Computed values

LDA gives Ba$_{3}$Pb$_{2}$ [No. 96] a D$_{calc}$ of 7.230 g/cc, an average nearest-neighbour interatomic distance of 3.321 Å, a lattice constant a of 6.538 Å, a lattice constant c of 17.76 Å and an average distance from the Pb site to its first coordination shell of 3.057 Å. PBE predicts that In$_{2}$AlGaO$_{6}$ [No. 146] ((0001) plane strained biaxially by -2%) has a cell volume per atom of 10.8 Å³ per atom. Stillinger-Weber (force field) predicts that ordered Cd$_{0.5}$Hg$_{0.5}$S [No. 156] (+1% strain applied along the [0001] axis) has a lowest zone-centre optic mode frequency (negative when imaginary) of 74.21 cm⁻¹. MACE-MPA-0 (machine-learned potential) predicts that Zn7S4Se3 [R3m] (+2.4% biaxial strain in the (0001) plane, other dimensions held) has a strain energy per atom of 11.11 meV per atom and an average of the two in-plane principal stresses (tension taken as positive) of 3.221 GPa. PET-OMat-S (machine-learned potential) predicts that Co$_{2}$GeS$_{2}$Se [No. 4] ((010) plane strained biaxially by -1.2%) has a strain energy per atom of 4.407 meV per atom and an average of the two in-plane principal stresses (tension taken as positive) of -4.105 GPa. PET-OMat-S (machine-learned potential) predicts that TiWMoC$_{2}$ [No. 160] has a cell volume per atom of 11.8 Å³ per atom. MACE-MPA-0 (machine-learned potential) predicts that SnGeO4 [P-3m1] (remark: doubtful: it includes the strain energy of another functional's geometry) has an enthalpy of formation of -1.56 eV per atom. PBEsol predicts that Mg$_{2}$ZnO$_{3}$ [No. 164] ((0001) plane strained biaxially by +2%) has a (0001) out-of-plane strain of -1.554 %. PBE gives InGaAsBi [Pmm2] (+1.2% biaxial strain in the (100) plane) a DOS near E$_{F}$ (about ±0.2 eV) of 0.135 states/eV per atom, a strain energy per atom of 1.983 meV per atom and an average of the two in-plane principal stresses (tension taken as positive) of 0.755 GPa. GFN1-xTB (tight binding) predicts that ordered InP$_{0.5}$As$_{0.5}$ [No. 6] (Pm-ordered, unlike-pair fraction 44%) has a cell volume per atom of 27.3 Å³ per atom. PET-MAD-S 1.6 (machine-learned potential) gives Li$_{4}$ZrS$_{3}$O [No. 36] (-1.6% strain applied along the [100] axis) a cell volume per atom of 17.4 Å³ per atom. MACE-MPA-0 (machine-learned potential) predicts that ordered CdS$_{0.25}$Se$_{0.75}$ [No. 8] has a cell volume per atom of 29.2 Å³ per atom. PBE predicts that Ga$_{4}$P$_{2}$AsSb [No. 8] has a shortest As–neighbor distance in the first coordination shell of 2.440 Å and a distance from As to its farthest first-shell neighbor of 2.512 Å. PBE gives Zn$_{3}$SeTe$_{2}$ [No. 36] a cell volume per atom of 27.3 Å³ per atom. r²SCAN gives Cs3TaO8 [I-42m] (+3% biaxial strain in the (110) plane) a lattice constant a of 7.463 Å, a lattice constant c of 8.538 Å, a D$_{calc}$ of 4.950 g/cc, an average nearest-neighbour interatomic distance of 1.928 Å, a shortest Ta–neighbor distance in the first coordination shell of 2.010 Å and a distance from Ta to its farthest first-shell neighbor of 2.071 Å. Experiment gives unstrained Cs3TaO8 (I-42m) a = 7.394 Å (powder X-ray diffraction). PBE+U gives Ba2Pr2Co4O11 [I4/mmm] an enthalpy of formation of -2.34 eV per atom.